DFT results

Formula & Symmetry & measured & Functional & Result \\
\hline
RbNaMg2F6 & Cmc21 & - & r2SCAN & calculated Eg^dir 7.63 eV \\
TaGaSr2O6 & I4/m & - & HSE06 & calculated Eg^dir 5.74 eV; D_calc 7.08 g cm⁻³; formation energy with respect to competing phases -15 meV atom⁻¹ \\
TiBa3S5 & I4/mcm & - & HSE06 & calculated Eg^dir 2.21 eV \\
cubic perovskite MnTlCl3 & - & - & HSE06 & calculated Eg^dir 5.08 eV; calculated fundamental gap including spin–orbit effects 4.64 eV \\
HfK2Cl6 & P2_1/c & - & HSE06 & calculated Eg^dir 5.67 eV \\
NaYZnSe3 & R3m & - & HSE06 & calculated Eg^dir 2.66 eV \\
Li2GeO3 & C2/c & Li2GeO3 (Cmc21): optical gap = 6.0 eV; Li2GeO3 (orthorhombic, Cmc21): density = 3.53 g/cm³ & PBE0 & calculated Eg^dir 7.49 eV; D_calc 4.46 g cm⁻³ \\
WOBr3 & C2/m & - & HSE06 & calculated Eg^dir 1.15 eV \\
SbI3Cl8 & P-1 & - & HSE06 & calculated Eg^dir 2.27 eV \\
BeLi2H4 & Fd-3m & - & r2SCAN & calculated Eg^dir 4.94 eV \\
KICl & I4/mmm & - & r²SCAN+rVV10 & calculated Eg^dir 1.99 eV \\
CuLuSeS & P3m1 & - & HSE06 & calculated Eg^dir 2.67 eV \\